Calculations on LiBi2NbO6 in P21/c with hybrid DFT (HSE06) yield a calculated band gap of 3.43 eV.
Calculations on Bi2Te3 in Fdd2 with hybrid DFT (HSE06) yield a calculated band gap of 0.61 eV. In experiments on Bi2Te3 (R-3m), the band gap is 0.21 eV.
With hybrid DFT (HSE06), we obtain for monoclinic Pb2S4SnZn in Pm (at a pressure of 8 GPa) a calculated band gap of 0.91 eV.
Calculations on MnBr2 in C2/m with GW (G0W0@HSE06) yield a calculated band gap of 5.76 eV. As measured, MnBr2 (P-3m1) has a band gap of 4.4 eV (film, 1 layer, 1.7 K, scanning tunnelling spectroscopy).
With hybrid DFT (HSE06), we obtain for rhombohedral FeNaO6Sb2 in R3 (constrained to the NaFeBi2O6 lattice) a calculated band gap of 1.61 eV.
Calculations on monoclinic GaSe2Y3 in C2/c with DFT (r2SCAN) yield a calculated band gap of 0.00 eV.
With hybrid DFT (HSE06), we obtain for tetragonal Li2MgSiTe4 in I-4 a calculated band gap of 2.60 eV.
With hybrid DFT (HSE06), we obtain for hexagonal AlOTi2 in P6_3/mmc a calculated band gap of 0.00 eV.
Calculations on orthorhombic AsPSr2Zn in Cmc2_1 (at a pressure of 4 GPa) with hybrid DFT (HSE06) yield a calculated band gap of 1.34 eV.
Calculations on CuAlTe2 in I-42d with hybrid DFT (HSE06) yield a calculated band gap of 2.20 eV. Experimentally, CuAlTe2 (I-42d) has a band gap of 2.06 eV.
Calculations on trigonal Mg5Se4Te2Zn in P3m1 with hybrid DFT (HSE06) yield a calculated band gap of 1.77 eV.
Calculations on rhombohedral Pb2Se3 in R-3c (ε_biax = +0.5% in the (0001) plane) with TM yield a calculated band gap of 0.00 eV.
Calculations on Ca3Zn2As4 in C2/m with DFT (PBEsol) yield a calculated band gap of 0.00 eV.
Calculations on monoclinic F4Sn in C2/c with HSE06+D3(BJ) yield a calculated band gap of 5.03 eV.
Calculations on Sn2Ge2Pb3 in R3m with MS2 yield a calculated band gap of 0.00 eV.
Calculations on orthorhombic AuLiSe in Cmcm with hybrid DFT (HSE06) yield a calculated band gap of 1.71 eV.
With TASK, we obtain for tetragonal AuInNi2 in P4/mmm (ε_biax = +0.75% in the (100) plane) a calculated band gap of 0.00 eV.
With DFT (PBEsol), we obtain for tetragonal N4Ti3V8Zr in I4mm a calculated band gap of 0.00 eV.
With DFT (r2SCAN), we obtain for rhombohedral AlBi4Ga7P4 in R3m a calculated band gap of 0.00 eV.
With hybrid DFT (HSE06), we obtain for rhombohedral AgCl6Cu in R-3 (at a pressure of 4.5 GPa) (remark: doubtful) a calculated band gap of 0.34 eV.
Calculations on rhombohedral Br6In2KSc in R3 (ordered, space group R3, 80% unlike pairs) with hybrid DFT (HSE06) (remark: doubtful: a label or description may not fit the structure that was computed) yield a calculated band gap of 3.58 eV.
With HISS, we obtain for monoclinic Ba2O3V in C2/m a calculated band gap of 2.69 eV.
Calculations on orthorhombic InN4ScY2 in Pmmm (constrained to the Y2ScGaN4 lattice) with hybrid DFT (HSE06) yield a calculated band gap of 1.79 eV.
Calculations on cubic Cr5CuSe8 in F-43m (+2.4% biaxial (001) strain at constant perpendicular cell length) with r2SCAN-L yield a calculated band gap of 0.00 eV.
With DFT (PBEsol), we obtain for monoclinic NaS2Sb in C2/m (ε_biax = -1.5% in the (001) plane) a calculated band gap of 0.29 eV. In experiments on unstrained NaS2Sb (monoclinic, C2/c), the band gap is 1.73 eV (powder, 300 K, UV-Vis diffuse reflectance).
Calculations on monoclinic GeLi4S6Si in Cm (+3% biaxial (001) strain at constant perpendicular cell length) with vdW-DF-cx yield a calculated band gap of 1.14 eV.
With EV93, we obtain for tetragonal CaMgP4Pb2 in I-4 a calculated band gap of 0.89 eV.
With evGW0@r2SCAN, we obtain for cubic PbTiO3 in Pm-3m a calculated band gap of 3.31 eV.
Calculations on ZrCr2MnO8 in Cm (on the lattice of TiCr2MnO8) with HSE03 yield a calculated band gap of 1.41 eV.
Calculations on trigonal Mg4S7SeZn4 in P3m1 (ε_biax = +1.5% in the (10-10) plane) with DFT (PBEsol) yield a calculated band gap of 1.71 eV.
Calculations on hexagonal HfSSe in P6_3mc (constrained to the ReSSe lattice) with rev-vdW-DF2 yield a calculated band gap of 0.00 eV.
Calculations on tetragonal WZr8 in I4/mmm (ε_biax = -0.5% in the (001) plane) with HSE12 yield a calculated band gap of 0.00 eV.